First-principles data

MS2 predicts that LaAl (space group Cmcm) has a volume of 26 Å^3/atom.
r2SCAN+D4 gives Sn2Ta2O7 (space group Fd-3m) a volume of 14 Å^3/atom. Experimentally, it has a volume of 13.08 Å³/atom (diffraction).
PBE+D3 gives hexagonal vanadium disilicide a volume of 12 Å^3/atom. When VSi2 (P6422) is measured, the volume is 12.82 Å³/atom (diffraction).
LDA predicts that skutterudite PrRu4P12 has a volume of 15 Å^3/atom.
rev-vdW-DF2 gives tetragonal BiOCl (space group P4/nmm) a volume of 19 Å^3/atom. Measurements on it find a volume of 18.59 Å³/atom (diffraction).
PET-OMATPES (a learned potential that was trained on r2SCAN), at its own relaxed structure and not DFT's predicts that CdI2-type cobalt(II) bromide has a volume of 26 Å^3/atom.
GGA-PBE predicts that zinc-blende BeS (space group F-43m) has a volume of 14 Å^3/atom.
GGA-PBEsol gives zirconium triselenide (space group P21/m) a volume of 23 Å^3/atom. As measured, it has a volume of 23.89 Å³/atom (diffraction).
revPBE predicts that orthorhombic zinc germanium nitride has a volume of 12 Å^3/atom. In experiments on ZnGeN2 (Pna21), the volume is 11.40 Å³/atom (diffraction).
RPBE gives magnetite (Fe3O4) (space group Fd-3m) a volume of 11 Å^3/atom. In experiments on it, the volume is 10.58 Å³/atom (diffraction).
HSEsol predicts that defect chalcopyrite mercury indium selenide has a volume of 28 Å^3/atom. In the lab, it shows a volume of 28.00 Å³/atom (diffraction).
PBE+D3 predicts that IrGe (space group Pnma) has a volume of 16 Å^3/atom. In the lab, it shows a volume of 15.37 Å³/atom (diffraction).